First-principles data

## CuAu-I In₀.₅Al₀.₅As
DFT-HSE06 results
computed band-gap energy: 1.53 eV

## orthorhombic Cu₃Te₄Cl₄ (#70)
DFT-HSE06 results
computed band-gap energy: 0.31 eV

## Ag4CdFe2TiO8 (C2/m)
DFT-r2SCAN results
computed band-gap energy: 1.01 eV

## cubic Mn₂NiGa (#225)
DFT-r2SCAN results
computed band-gap energy: 0.00 eV

## tetragonal ordered Mg₀.₅Hg₀.₂₅Zn₀.₂₅Te (#82)
DFT-HSE06 results
computed band-gap energy: 2.12 eV

## monoclinic Sr₂Zn₂TiN₄ (#12)
DFT-r2SCAN results
computed band-gap energy: 1.24 eV

## triclinic CoHfSnO₆ (#2)
r2SCAN+U+rVV10 results
computed band-gap energy: 1.67 eV

## NaZnP (P63/mmc)
DFT-r2SCAN results
computed band-gap energy: 1.64 eV

## rhombohedral SrHgS₂ (#166)
DFT-HSE06 results
computed band-gap energy: 3.15 eV

## triclinic Fe₂Ti₈O₁₉ (#2)
r2SCAN+U results
computed band-gap energy: 2.46 eV

## orthorhombic Na₂BeO₂ (#72)
DFT-r2SCAN results
computed band-gap energy: 4.51 eV

## orthorhombic TlMgGaF₆ (#74)
DFT-r2SCAN results
computed band-gap energy: 5.91 eV

## monoclinic MoAsO₄ (#9)
r2SCAN+U results
computed band-gap energy: 0.80 eV

## cubic LaTi₄Sb₁₂ (#204)
DFT-r2SCAN results
computed band-gap energy: 0.00 eV

## orthorhombic B₆O₃N₄ (#43)
DFT-HSE06 results
computed band-gap energy: 5.75 eV

## orthorhombic NbCoAs (#62)
DFT-r2SCAN results
computed band-gap energy: 0.00 eV

## Sr3SnOS4 (Pnma)
DFT-r2SCAN results
computed band-gap energy: 2.73 eV

## wurtzite CdTe
DD-r2SCANH with spin-orbit coupling results
computed band-gap energy: 1.77 eV
observed: CdTe (P63mc): band gap 1.47 eV (film, UV-Vis absorption)

## monoclinic As₂TeS₂ (#8)
DFT-HSE06 results
computed band-gap energy: 0.92 eV

## orthorhombic NiCoSnS₄ (#74)
r2SCAN+rVV10 results
computed band-gap energy: 0.00 eV

## tetragonal Ba₂MnTaO₆ (#131)
DFT-HSE06 results
computed band-gap energy: 0.00 eV

## orthorhombic BiS₂ (#36)
DFT-HSE06 results
computed band-gap energy: 1.52 eV
observed: BiS2 (monoclinic high-pressure phase, C2/m): band gap 1.1 eV (powder, UV-Vis-NIR spectroscopy)

## orthorhombic Ta₂VO₆ (#60)
DFT-HSE06 results
computed band-gap energy: 1.98 eV

## tetragonal Sr₈Co₃MnGa₄As₄O₁₂ (#111)
DFT-PBEsol results
computed band-gap energy: 0.00 eV